Relaxed structures from a DFT study of Fe on Al's site in MgAl2O4 (Fd-3m)

They can include metastable forms and reference structures, such as a clean host or a free molecule. Learned potentials proposed many of the starting structures, and made any amorphous part.

A periodic cell (Al23FeMg12O48, charge -2, net moment 3 μB), relaxed in DD-RSH-CAM:
84
Lattice="-8.0847 -4.0424 4.0424 -4.0424 4.0424 8.0847 -4.0424 8.0847 -4.0424" pbc="T T T"
Al -3.995 6.094 -1.998
Al -6.063 8.08 -2.003
O -5.946 6.185 -1.91
O -9.924 3.969 -0.149
O -4.18 6.223 -0.06
O -5.99 7.969 -0.098
Al -2.016 2.022 -0.005
Al -8.044 4.043 -0.039
Al -6.061 6.064 0
O -3.927 1.903 0.114
O -6.133 4.158 0.098
O -7.943 5.904 0.06
Mg -7.104 1.017 1.007
Mg -11.153 4.953 0.971
Mg -7.105 9.077 1.049
O -7.934 4.116 1.841
O -3.935 0.114 1.912
O -2.141 1.909 1.911
O -6.177 5.942 1.91
O -8.306 7.857 1.878
Al -10.082 0.066 2.042
O -10.144 1.995 1.981
Al -4.04 2.021 2.021
Al -6.06 4.047 2.003
Al -8.128 6.033 1.998
Al -10.125 8.019 2
O -5.939 2.133 2.131
O -4.146 3.928 2.13
O -10.063 6.09 2.061
O -8.159 -0.124 2.178
O -12.273 3.969 2.201
Mg -5.047 -1.017 3.064
Mg -9.054 3.131 3.071
Mg -5.089 7.093 3.064
O -8.307 5.874 3.818
O -10.248 7.857 3.819
O -8.203 -1.945 3.921
O -4.154 2.139 3.928
O -5.937 3.929 3.924
O -9.947 -0.124 3.966
Al -8.083 0 4.042
Al -6.065 2.02 4.047
Al -4.038 4.043 4.04
Al -10.127 6.034 3.997
Fe -8.083 8.085 4.042
O -6.218 0.124 4.119
Al -12.164 4.042 4.081
O -7.962 1.945 4.163
O -10.284 4.116 4.191
O -12.065 5.904 4.182
O -5.918 8.312 4.265
O -7.858 10.296 4.267
Mg -11.118 1.017 5.021
Mg -7.092 5.062 5.033
Mg -11.076 9.076 5.02
O -8.006 0.124 5.906
O -3.922 4.155 5.939
O -10.215 5.942 5.948
O -6.172 1.905 5.953
O -12.027 4.158 5.992
Al -8.078 2.02 6.06
Al -10.122 4.047 6.065
Al -12.125 6.063 6.063
O -12.223 7.97 6.135
Al -14.128 8.08 6.062
O -9.994 2.133 6.185
O -8.2 3.929 6.188
O -14.035 6.185 6.179
O -5.951 6.179 6.174
O -7.86 8.312 6.206
Mg -9.061 7.093 7.036
Mg -9.061 -1.017 7.077
Mg -5.031 3.023 7.094
O -12.185 6.223 7.944
O -8.197 2.139 7.971
O -9.995 3.928 7.979
Al -10.104 2.021 8.085
Al -8.085 4.042 8.087
Al -14.123 6.094 8.129
O -10.213 0.114 8.19
O -12.011 1.903 8.198
O -6.186 4.156 8.202
O -10.214 1.909 9.984
Al -12.13 2.022 10.109

A periodic cell (Al23FeMg12O48, charge -3, net moment 2 μB), relaxed in DD-RSH-CAM with forces of up to 0.13 eV/Å left:
84
Lattice="-8.0847 -4.0424 4.0424 -4.0424 4.0424 8.0847 -4.0424 8.0847 -4.0424" pbc="T T T"
Al -2.05 4.1 -2.049
Al -6.083 8.102 -1.954
Al -4.011 6.138 -1.949
O -5.963 6.245 -1.812
O -9.845 4.018 -0.182
Al -7.999 4.065 -0.064
Al -2.03 2 -0.02
Al -6.075 6.103 0.043
O -4.177 6.232 -0.028
O -6.016 8.012 -0.005
O -3.94 1.901 0.109
O -6.106 4.165 0.113
O -7.929 5.9 0.07
Mg -11.203 4.845 0.925
Mg -7.099 1.008 1.012
Mg -7.19 9.138 1.207
O -7.925 4.109 1.847
O -8.373 7.755 1.842
O -3.948 0.115 1.914
O -2.158 1.915 1.915
O -6.179 5.939 1.932
O -10.104 1.945 2.022
Al -4.048 2.017 2.026
Al -6.053 4.052 2.005
O -10.096 5.986 2.031
Al -8.161 5.987 1.999
O -8.194 -0.148 2.134
O -5.949 2.131 2.124
O -4.148 3.924 2.133
O -12.309 4.016 2.281
Mg -5.037 -1.037 3.072
Mg -9.065 3.132 3.064
Mg -5.1 7.107 3.066
O -8.299 5.927 3.828
O -10.289 7.754 3.757
Fe -8.288 8.532 3.838
O -8.225 -1.961 3.903
O -9.994 -0.147 3.934
O -4.174 2.131 3.915
O -5.952 3.926 3.909
Al -8.125 -0.015 4.004
Al -6.096 2.009 4.027
Al -10.128 5.987 3.966
O -6.257 0.095 4.081
O -8.013 1.913 4.115
Al -4.045 4.026 4.053
Al -12.192 4.064 4.127
O -10.281 4.11 4.205
O -12.057 5.899 4.199
O -6.024 8.335 4.204
O -7.718 10.558 4.41
Mg -10.921 9.136 4.938
Mg -11.116 1.006 5.029
Mg -7.106 5.054 5.022
O -8.049 0.095 5.872
O -6.271 1.907 5.857
O -3.923 4.16 5.939
O -10.196 5.937 5.947
Al -6.134 -0.107 5.996
Al -8.102 2.01 6.033
O -12.013 4.167 6.02
Al -14.081 8.102 6.043
Al -10.121 4.051 6.076
Al -12.084 6.105 6.053
O -5.982 6.183 6.145
O -12.131 8.014 6.112
O -7.923 8.334 6.105
O -10.005 2.13 6.179
O -8.218 3.927 6.175
O -13.938 6.247 6.164
Mg -9.06 7.105 7.026
Mg -9.057 -1.039 7.091
Mg -5.023 2.863 7.105
O -8.212 2.129 7.956
O -9.996 3.925 7.982
O -12.156 6.234 7.95
Al -10.101 2.018 8.08
Al -8.076 4.025 8.082
Al -14.076 6.14 8.117
O -10.213 0.116 8.179
O -12.018 1.902 8.188
O -6.191 4.16 8.204
O -10.213 1.916 9.97
Al -12.147 2 10.098

A periodic cell (Al23FeMg12O48, net moment 1 μB), relaxed in DD-RSH-CAM with forces of up to 0.18 eV/Å left:
84
Lattice="-8.0847 -4.0424 4.0424 -4.0424 4.0424 8.0847 -4.0424 8.0847 -4.0424" pbc="T T T"
Al -4.031 6.079 -2.012
O -5.942 6.178 -1.909
O -9.979 3.939 -0.117
O -4.154 6.184 -0.108
O -5.948 7.972 -0.116
Al -2.017 2.024 -0.001
Al -8.075 4.045 -0.006
Al -6.058 6.066 -0.001
O -3.923 1.909 0.113
O -6.169 4.16 0.114
O -7.963 5.948 0.106
Mg -7.07 1.013 1.011
Mg -11.118 5.049 1.004
Mg -7.067 9.101 1.005
O -3.924 0.115 1.906
O -10.208 1.924 1.912
O -2.132 1.909 1.906
O -7.964 4.152 1.898
O -6.176 5.955 1.907
Al -10.094 0.017 2.027
Al -2.016 0.002 2.018
Al -4.038 2.023 2.02
Al -6.059 4.047 2.022
Al -8.088 6.053 2.01
Al -10.107 8.073 2.014
O -8.192 -0.111 2.138
O -5.943 2.139 2.135
O -12.238 3.938 2.143
O -4.151 3.932 2.134
O -9.996 6.167 2.128
O -8.201 7.956 2.103
Mg -5.05 -1.008 3.032
Mg -9.084 3.041 3.036
Mg -5.044 7.075 3.028
O -8.196 -1.905 3.925
O -9.984 -0.112 3.929
O -4.152 2.139 3.927
O -5.944 3.93 3.93
O -8.212 6.151 3.91
O -10.021 7.955 3.92
Al -8.08 0.003 4.042
Al -6.058 2.023 4.042
Al -12.127 4.044 4.047
Al -4.037 4.046 4.041
Al -10.113 6.052 4.035
Fe -8.082 8.088 4.04
O -6.176 0.117 4.154
O -7.963 1.911 4.158
O -10.223 4.151 4.157
O -12.017 5.947 4.158
O -6.142 8.22 4.164
O -7.946 10.023 4.174
Mg -11.11 1.013 5.051
Mg -7.07 5.054 5.052
Mg -11.117 9.101 5.055
O -7.967 0.116 5.945
O -3.927 4.16 5.948
O -10.214 5.954 5.946
O -6.169 1.902 5.952
O -12.007 4.16 5.952
O -7.957 8.218 5.978
Al -8.079 2.023 6.063
Al -10.1 4.045 6.062
Al -12.122 6.066 6.063
O -9.986 2.138 6.178
O -8.192 3.93 6.178
O -14.03 6.179 6.178
O -5.949 6.189 6.173
O -12.238 7.972 6.173
Mg -9.09 -1.008 7.072
Mg -5.047 3.035 7.074
Mg -9.093 7.075 7.078
O -8.194 2.138 7.969
O -9.987 3.932 7.97
O -12.227 6.185 7.967
Al -10.102 2.024 8.084
Al -8.08 4.045 8.084
Al -14.131 6.08 8.09
O -10.215 0.115 8.197
O -12.009 1.91 8.198
O -6.174 4.159 8.195
O -10.216 1.91 9.99
Al -10.103 0.003 10.105
Al -12.124 2.025 10.104

A periodic cell (Al23FeMg12O48, charge +1, net moment 4 μB), relaxed in HSE06 with forces of up to 0.17 eV/Å left:
84
Lattice="-8.0847 -4.0424 4.0424 -4.0424 4.0424 8.0847 -4.0424 8.0847 -4.0424" pbc="T T T"
Al -4.036 6.09 -1.985
O -5.936 6.175 -1.908
O -9.995 3.948 -0.11
O -4.147 6.179 -0.095
O -5.944 7.975 -0.109
Al -2.017 2.019 0.008
Al -8.08 4.04 -0.008
Al -6.061 6.064 0
O -3.923 1.907 0.116
O -6.179 4.152 0.109
O -7.975 5.948 0.095
Mg -7.065 1.007 1.012
Mg -11.119 5.068 1.011
Mg -7.059 9.115 0.983
O -3.922 0.108 1.91
O -10.214 1.896 1.894
O -2.127 1.909 1.913
O -7.983 4.147 1.904
O -6.187 5.952 1.907
Al -2.017 0.006 2.023
Al -4.041 2.021 2.021
Al -6.063 4.037 2.02
Al -8.087 6.037 1.985
O -8.214 -0.103 2.117
Al -10.103 0 2.082
O -5.954 2.133 2.129
O -12.225 3.938 2.138
O -4.158 3.934 2.131
O -9.993 6.189 2.148
O -8.199 7.96 2.07
Mg -5.049 -1.011 3.015
Mg -9.089 3.017 3.031
Mg -5.045 7.051 3.006
O -8.194 -1.903 3.928
O -4.157 2.135 3.927
O -5.957 3.93 3.93
O -8.196 6.139 3.921
O -9.916 7.99 3.948
O -9.989 -0.104 3.955
Al -8.082 0 4.043
Al -6.063 2.024 4.034
Al -12.128 4.044 4.05
Al -4.044 4.044 4.037
Al -10.109 6.01 4.044
Fe -8.083 8.085 4.042
O -6.176 0.104 4.129
O -6.25 8.18 4.136
O -7.972 1.904 4.156
O -10.212 4.137 4.153
O -12.002 5.967 4.152
O -7.969 10.031 4.163
Mg -11.116 1.011 5.069
Mg -7.057 5.033 5.072
Mg -11.121 9.118 5.078
O -3.934 4.159 5.948
O -10.207 5.953 5.945
Al -6.063 0 6.002
O -7.952 0.102 5.968
O -6.161 1.898 5.953
O -12.018 4.159 5.957
O -7.967 8.21 6.015
Al -8.079 2.018 6.065
Al -10.099 4.035 6.072
Al -12.125 6.064 6.064
O -9.989 2.131 6.18
O -8.189 3.925 6.178
O -14.043 6.174 6.182
O -5.961 6.187 6.174
O -12.232 7.969 6.169
Mg -9.1 -1.007 7.073
Mg -5.066 3.052 7.055
Mg -9.106 7.054 7.102
O -8.185 2.125 7.973
O -9.989 3.932 7.974
O -12.248 6.16 7.975
Al -10.104 2.021 8.084
Al -8.079 4.04 8.089
Al -14.141 6.118 8.083
O -10.219 0.111 8.195
O -12.022 1.918 8.195
O -6.166 4.155 8.197
O -10.218 1.912 9.989
Al -10.108 0.007 10.098
Al -12.128 2.024 10.104

A periodic cell (Al23FeMg12O48, charge +1, net moment 2 μB), relaxed in HSE06 with forces of up to 0.10 eV/Å left:
84
Lattice="-8.0847 -4.0424 4.0424 -4.0424 4.0424 8.0847 -4.0424 8.0847 -4.0424" pbc="T T T"
Al -4.044 6.082 -2.004
O -5.943 6.176 -1.908
O -10.002 3.936 -0.106
O -4.145 6.167 -0.11
O -5.945 7.975 -0.109
Al -2.02 2.018 0.005
Al -8.083 4.043 -0.001
Al -6.062 6.064 0
O -3.927 1.911 0.11
O -6.178 4.152 0.109
O -7.978 5.96 0.11
Mg -7.062 1.008 1.01
Mg -11.116 5.073 1.013
Mg -7.058 9.113 0.997
O -3.925 0.11 1.908
O -10.221 1.894 1.893
O -2.128 1.911 1.911
O -7.98 4.153 1.915
O -6.18 5.952 1.908
Al -2.021 0.006 2.02
Al -4.04 2.021 2.021
Al -6.06 4.036 2.022
Al -8.079 6.045 2.003
O -8.203 -0.105 2.119
Al -10.092 -0.003 2.053
O -5.953 2.132 2.131
O -12.227 3.932 2.127
O -4.155 3.932 2.134
O -9.987 6.191 2.149
O -8.185 7.973 2.143
Mg -5.051 -1.008 3.016
Mg -9.092 3.012 3.029
Mg -5.042 7.056 3.011
O -8.196 -1.9 3.929
O -10 -0.104 3.935
O -4.154 2.131 3.932
O -5.957 3.933 3.933
O -8.186 6.187 3.931
O -9.94 7.989 3.95
Al -8.083 0 4.042
Al -6.061 2.024 4.037
Al -12.125 4.042 4.043
Al -4.043 4.044 4.042
Al -10.114 6.032 4.045
Fe -8.083 8.085 4.042
O -6.166 0.104 4.149
O -10.206 4.149 4.148
O -6.226 8.18 4.135
O -7.969 1.9 4.156
O -12.006 5.964 4.15
O -7.979 9.983 4.154
Mg -11.115 1.009 5.069
Mg -7.057 5.044 5.07
Mg -11.124 9.113 5.074
O -12.014 4.155 5.949
O -10.21 5.952 5.943
O -7.98 8.196 5.941
Al -6.073 0.003 6.032
O -7.962 0.106 5.965
O -6.168 1.897 5.953
O -3.934 4.155 5.955
Al -8.084 2.021 6.065
Al -10.099 4.035 6.069
Al -12.125 6.064 6.063
O -9.992 2.131 6.176
O -8.189 3.93 6.172
O -14.04 6.175 6.184
O -5.955 6.187 6.174
O -12.236 7.972 6.177
Mg -9.104 -1.008 7.074
Mg -5.066 3.04 7.057
Mg -9.107 7.056 7.087
O -8.188 2.127 7.973
O -9.99 3.932 7.972
O -12.244 6.163 7.976
Al -10.104 2.021 8.085
Al -8.08 4.041 8.085
Al -14.136 6.095 8.081
O -10.218 0.11 8.197
O -12.02 1.915 8.196
O -6.166 4.152 8.194
O -10.215 1.912 9.993
Al -10.109 0.007 10.1
Al -12.123 2.021 10.104

A periodic cell (Al23FeMg12O48, charge +1, net moment 2 μB), relaxed in DD-RSH-CAM with forces of up to 0.15 eV/Å left:
84
Lattice="-8.0847 -4.0424 4.0424 -4.0424 4.0424 8.0847 -4.0424 8.0847 -4.0424" pbc="T T T"
Al -4.043 6.086 -2.003
O -5.939 6.178 -1.908
O -9.995 3.929 -0.109
O -4.151 6.17 -0.117
O -5.943 7.971 -0.113
Al -2.021 2.02 0.004
Al -8.081 4.042 -0.002
Al -6.062 6.064 0
O -3.925 1.909 0.111
O -6.18 4.157 0.113
O -7.973 5.957 0.116
Mg -7.06 1.008 1.011
Mg -11.116 5.068 1.01
Mg -7.057 9.113 0.999
O -3.923 0.113 1.904
O -10.227 1.893 1.896
O -2.133 1.908 1.907
O -7.975 4.157 1.911
O -6.184 5.949 1.907
Al -2.023 0.006 2.018
Al -4.04 2.021 2.021
Al -6.058 4.036 2.024
Al -8.08 6.041 2.003
O -8.204 -0.107 2.126
Al -10.083 -0.001 2.05
O -5.948 2.135 2.135
O -12.233 3.928 2.131
O -4.157 3.929 2.138
O -9.981 6.192 2.146
O -8.188 7.976 2.165
Mg -5.051 -1.009 3.019
Mg -9.092 3.017 3.032
Mg -5.041 7.056 3.013
O -8.199 -1.897 3.926
O -9.997 -0.108 3.928
O -4.156 2.133 3.931
O -5.951 3.928 3.931
O -8.191 6.199 3.93
O -9.941 7.982 3.939
Al -8.083 0 4.042
Al -6.06 2.022 4.038
Al -12.127 4.043 4.044
Al -4.041 4.043 4.042
Al -10.118 6.037 4.045
Fe -8.083 8.085 4.042
O -6.224 8.187 4.146
O -6.168 0.108 4.157
O -7.967 1.897 4.159
O -10.213 4.156 4.151
O -12.004 5.96 4.152
O -7.974 9.971 4.155
Mg -11.115 1.009 5.066
Mg -7.057 5.043 5.069
Mg -11.124 9.114 5.072
O -12.012 4.158 5.946
O -10.216 5.95 5.94
O -7.978 8.193 5.919
Al -6.082 0.001 6.034
O -7.962 0.108 5.959
O -6.172 1.893 5.952
O -3.929 4.158 5.952
Al -8.086 2.022 6.065
Al -10.1 4.036 6.068
Al -12.125 6.064 6.063
O -9.989 2.135 6.178
O -8.194 3.927 6.175
O -14.034 6.177 6.187
O -5.951 6.192 6.174
O -12.238 7.97 6.181
Mg -9.105 -1.008 7.073
Mg -5.066 3.041 7.058
Mg -9.109 7.057 7.086
O -8.193 2.132 7.97
O -9.987 3.929 7.968
O -12.246 6.168 7.974
Al -10.104 2.021 8.085
Al -8.082 4.042 8.084
Al -14.132 6.091 8.082
O -10.221 0.113 8.201
O -12.015 1.911 8.199
O -6.171 4.157 8.196
O -10.219 1.908 9.991
Al -10.107 0.006 10.101
Al -12.122 2.021 10.104

A periodic cell (Al23FeMg12O48, charge +1, net moment 4 μB), relaxed in DD-RSH-CAM with forces of up to 0.12 eV/Å left:
84
Lattice="-8.0847 -4.0424 4.0424 -4.0424 4.0424 8.0847 -4.0424 8.0847 -4.0424" pbc="T T T"
Al -4.03 6.106 -1.998
O -5.93 6.183 -1.906
O -9.981 3.952 -0.115
O -4.153 6.18 -0.108
O -5.945 7.971 -0.108
Al -2.021 2.02 0.005
Al -8.074 4.043 -0.011
Al -6.061 6.064 0
O -3.923 1.907 0.117
O -6.178 4.156 0.108
O -7.969 5.947 0.108
Mg -7.067 1.01 1.01
Mg -11.127 5.061 1.004
Mg -7.06 9.116 0.991
O -3.922 0.112 1.906
O -10.209 1.9 1.903
O -2.133 1.909 1.907
O -7.973 4.144 1.892
O -6.193 5.944 1.905
Al -2.021 0.01 2.024
Al -4.04 2.021 2.021
Al -6.06 4.032 2.018
Al -8.093 6.021 1.997
O -8.212 -0.104 2.125
Al -10.089 0.008 2.08
O -5.948 2.133 2.135
O -12.234 3.941 2.15
O -4.159 3.93 2.136
O -9.999 6.185 2.139
O -8.207 7.958 2.107
Mg -5.049 -1.012 3.019
Mg -9.08 3.024 3.037
Mg -5.03 7.037 2.996
O -8.2 -1.898 3.923
O -9.987 -0.106 3.943
O -4.158 2.135 3.925
O -5.95 3.923 3.926
O -8.217 6.114 3.911
O -9.964 7.977 3.94
Al -8.082 0 4.042
Al -6.06 2.023 4.037
Al -4.041 4.042 4.04
Al -10.111 5.992 4.036
Fe -8.083 8.085 4.042
O -6.177 0.106 4.141
Al -12.134 4.041 4.052
O -6.201 8.192 4.144
O -7.966 1.898 4.161
O -10.226 4.133 4.157
O -12 5.957 4.156
O -7.949 10.056 4.174
Mg -11.116 1.012 5.066
Mg -7.062 5.03 5.065
Mg -11.135 9.133 5.089
O -3.93 4.165 5.946
O -10.211 5.946 5.938
Al -6.076 -0.008 6.004
O -7.954 0.104 5.959
O -6.162 1.889 5.954
O -12.015 4.159 5.953
O -7.959 8.211 5.977
Al -8.078 2.018 6.067
Al -10.1 4.032 6.071
Al -12.125 6.064 6.063
O -9.986 2.132 6.183
O -8.193 3.919 6.18
O -14.039 6.181 6.189
O -5.961 6.196 6.173
O -12.235 7.968 6.174
Mg -9.099 -1.01 7.075
Mg -5.061 3.055 7.062
Mg -9.105 7.054 7.093
O -8.192 2.131 7.971
O -9.988 3.928 7.969
O -12.25 6.17 7.97
Al -10.104 2.021 8.085
Al -8.082 4.043 8.087
Al -14.139 6.135 8.091
O -10.219 0.114 8.2
O -12.015 1.911 8.197
O -6.173 4.162 8.201
O -10.221 1.91 9.986
Al -10.108 0.01 10.098
Al -12.129 2.025 10.102
